DFT-LDA gives magnesium fluosilicate [Fm-3m, No. 225] a polycrystalline shear modulus in the Voigt-Reuss-Hill approximation of 52.36 GPa, a Young's modulus E in the Hill approximation of 133.6 GPa, a C11 of 246.7 GPa, a C12 of 25.77 GPa and a C44 of 30.12 GPa. r2SCAN meta-GGA gives Au3Cu [I4/mmm, No. 139] (remark: without LO-TO splitting) a highest-frequency Γ mode without LO–TO splitting of 155 1/cm. Measurements on TeSbI (Pnma) find a density of 5.96 g/cm³ (298 K, X-ray). r2SCAN+D3(BJ) gives TeSbI [P3m1, No. 156] a mass per unit volume of 5.711 g/cc, an average nearest-neighbor distance ⟨dNN⟩ of 3.054 Å, an a-axis length of 4.263 Å, a length of lattice vector c of 6.950 Å and a mean Sb-site bond distance (CN = 6) of 3.095 Å. When unstrained CaMoO4 (I41/a) is measured, the band gap is 4.76 eV (single crystal, optical absorption edge). DD-RSH-CAM predicts that scheelite-type calcium molybdenum oxide ((110) in-plane biaxial strain of +2%) has a theoretical smallest direct gap of 6.471 eV. GGA-PBEsol predicts that PtRhAl2 [I-4m2, No. 119] has a formation energy per atom of -0.86 eV per atom. GGA-PBEsol predicts that Mo4C2SiGe [P-6m2, No. 187] (remark: without LO-TO splitting) has a highest-frequency Γ mode without LO–TO splitting of 612 1/cm. GW (G0W0@PBEsol) predicts that 1T-TiTe2 [P-3m1] (+4.5% shear strain between [1-100] and [0001]) has an average DOS within approximately ±0.2 eV of the Fermi level of 0.347 states/eV per atom and a mean Fermi speed of 4.165 10⁵ m/s. In experiments on Ag2O3 (Fdd2), the formation enthalpy is 33.9 kJ/mol (298 K). r2SCAN meta-GGA predicts that silver sesquioxide [Fdd2, No. 43] (remark: doubtful: two programs disagree under PBEsol) has a formation energy per atom of -0.09 eV per atom.